{"formula": "CdCl2", "sg": "P3m1", "xc": "HSE06+D3(BJ)", "volume [Å^3/atom]": 24.3, "expt.": "CdCl2 (R-3m): volume = 24.94 Å³/atom (diffraction)"}
{"formula": "tetragonal Zr2N", "sg": "I41/amd, #141", "case": "+1.5% biaxial strain parallel to (001)", "xc": "HSEsol", "minimum optical phonon frequency ω_min at the Γ point (imaginary modes negative) [cm⁻¹]": 168.3}
{"formula": "cubic Rh2Nb", "sg": "Fd-3m, #227", "xc": "SG4", "D(E) averaged from about 0.2 eV below to about 0.2 eV above E_F [states/eV per atom]": 1.435, "shear modulus (VRH average) [GPa]": 116.1, "Young's modulus (Voigt–Reuss–Hill average) [GPa]": 303.7, "elastic stiffness c11 [GPa]": 379.4, "elastic stiffness c12 [GPa]": 205.6, "elastic stiffness c44 [GPa]": 140.9}
{"formula": "triclinic InScRb2I4Br2", "sg": "P-1, #2", "xc": "HSE06 hybrid DFT", "computed electronic band gap [eV]": 2.90}
{"formula": "monoclinic Pt2PdZrSc2", "sg": "C2/c, #15", "case": "+1% biaxial strain parallel to (001)", "xc": "DFT (PBEsol)", "remark": "without LO-TO splitting", "maximum zone-center phonon frequency (no LO-TO splitting) [cm⁻¹]": 235}
{"formula": "tetragonal Sr2Ca2SbBiO", "sg": "I4mm, #107", "case": "uniaxially strained by +2% along [001]", "xc": "DD-r2SCANH", "computed electronic band gap [eV]": 1.79}
{"formula": "NbPtGa", "sg": "F-43m", "xc": "SCAN", "conduction-band effective mass [mₑ]": 0.17}
{"formula": "tetragonal Fe2BaSb2", "sg": "I4/mmm, #139", "xc": "DFT (PBEsol)", "remark": "not the ground state; without LO-TO splitting", "maximum zone-center phonon frequency (no LO-TO splitting) [cm⁻¹]": 230}